Calculated properties

Sn on the As site (SnAs) in chalcopyrite ZnGeAs2 (substituted fraction x = 1/16) was studied in r2SCAN, where its lattice constant a equals 5.683 Å, its unit cell dimension c equals 11.34 Å, its mean distance between the dopant and its 4 nearest neighbours equals 2.598 Å and its relative variation of the volume per atom equals 1.542 %.
Cs on the Rb site (CsRb) (site 2 of 2) in Rb2ThSnS4 (rubidium thorium tin sulfide) (space group #10) (substituted fraction x = 1/8) was studied in r2SCAN, where its lattice constant a equals 7.421 Å, its lattice parameter b equals 4.248 Å, its unit cell dimension c equals 7.998 Å, its mean distance between the dopant and its 6 nearest neighbours equals 3.472 Å and its relative variation of the volume per atom equals 0.913 %.
Within r2SCAN, Pt substituting for Ta (site 2 of 2) in TaIr (space group Pmma) (1 in 12) is found to have a lattice constant a of 13.75 Å, a lattice parameter b of 2.848 Å, a unit cell dimension c of 4.818 Å, a mean distance between the dopant and its 12 nearest neighbours of 2.798 Å and a relative variation of the volume per atom of -0.873 %.
Within PBEsol, Zr on the Hf site (ZrHf) in intermetallic MgHf2Ni9 (space group #123) (substituted fraction x = 1/8) is found to have a lattice constant a of 3.664 Å, a unit cell dimension c of 10.89 Å, a mean distance between the dopant and its 12 nearest neighbours of 2.601 Å and a relative variation of the volume per atom of 0.128 %.
MoP (space group P-6m2) was studied in r2SCAN, where its lattice constant a equals 3.236 Å, its unit cell dimension c equals 3.182 Å, its ρ equals 7.304 g/cm3, its ⟨dNN⟩ equals 2.454 Å and its average nearest-neighbor distance around P (CN = 6) equals 2.454 Å. Experiment gives it a = 3.226 Å (WC-type hexagonal, single crystal, 300 K, single-crystal X-ray diffraction) and a density of 7.271 g/cm³ (X-ray).
Pb substituting for Cu in K2CuNiF6 (space group I4/mmm) (1 in 4) was studied in PBEsol (remark: doubtful), where its lattice constant a equals 5.808 Å, its unit cell dimension c equals 8.135 Å, its mean distance between the dopant and its 6 nearest neighbours equals 2.320 Å and its relative variation of the volume per atom equals 7.780 %.
Within r2SCAN, Bi on the As site (BiAs) (site 1 of 4) in ordered Ga0.75Al0.25As (space group #156) (substituted fraction x = 1/16) is found to have a lattice constant a of 4.029 Å, a unit cell dimension c of 13.26 Å, a mean distance between the dopant and its 4 nearest neighbours of 2.628 Å and a relative variation of the volume per atom of 2.179 %.
Within PBEsol, Pb3SnS3Se (space group #8) is found to have a lattice constant a of 7.240 Å, a lattice parameter b of 4.180 Å and a unit cell dimension c of 27.41 Å.
Sn substituting for Bi in BiFeO3 (space group R-3) (1 in 8) was studied in PBEsol, where its lattice constant a equals 5.187 Å, its unit cell dimension c equals 18.13 Å, its mean distance between the dopant and its 3 nearest neighbours equals 2.083 Å and its relative variation of the volume per atom equals -1.085 %.
Ag on the Pt site (AgPt) (next to 2 Al, 4 Pt, 4 Sc and 1 Si) in Sc2Pt4AlSi (scandium platinum aluminum silicide) (space group #38) (substituted fraction x = 1/24) was studied in r2SCAN, where its lattice constant a equals 7.116 Å, its lattice parameter b equals 3.584 Å, its unit cell dimension c equals 10.15 Å, its mean distance between the dopant and its 11 nearest neighbours equals 2.845 Å and its relative variation of the volume per atom equals 0.361 %.
Within PBEsol, intermetallic AgAu3Cu2Sn2 (space group #6) is found to have a lattice constant a of 5.397 Å, a lattice parameter b of 4.213 Å and a unit cell dimension c of 6.351 Å.
Within r2SCAN, P on the S site (P_S) (3-fold site) in V3Ag2SbS6 (space group #157) (substituted fraction x = 1/18) is found to have a lattice constant a of 5.488 Å, a unit cell dimension c of 8.105 Å, a mean distance between the dopant and its 3 nearest neighbours of 2.345 Å and a relative variation of the volume per atom of 0.107 %.
Within r2SCAN, Bi on the Nb site (BiNb) (4-fold site) in Nb5Si3 (niobium silicide) (space group #69) (substituted fraction x = 1/20) is found to have a lattice constant a of 9.389 Å, a lattice parameter b of 9.391 Å, a unit cell dimension c of 11.86 Å, a mean distance between the dopant and its 4 nearest neighbours of 2.706 Å and a relative variation of the volume per atom of 1.524 %.
Within r2SCAN, Sn on the Ti site (SnTi) in L12 TiPt3 (25% Sn-doped) is found to have a lattice constant a of 3.948 Å, a mean distance between the dopant and its 12 nearest neighbours of 2.843 Å and a relative variation of the volume per atom of 2.070 %.
Bi on the Pb site (BiPb) (next to 6 Te) in ordered PbS0.2Te0.8 (space group #12) (substituted fraction x = 1/15) was studied in r2SCAN (remark: doubtful: the k-mesh, or the interpolation on it, may be too coarse), where its lattice constant a equals 14.86 Å, its lattice parameter b equals 4.558 Å and its unit cell dimension c equals 11.18 Å.
Within r2SCAN, Cu substituting for Pd in Na2PdNiO4 (space group P2/m) (16.7% Cu) is found to have a lattice constant a of 5.302 Å, a lattice parameter b of 3.027 Å, a unit cell dimension c of 5.506 Å, a mean distance between the dopant and its 6 nearest neighbours of 2.040 Å and a relative variation of the volume per atom of -1.026 %.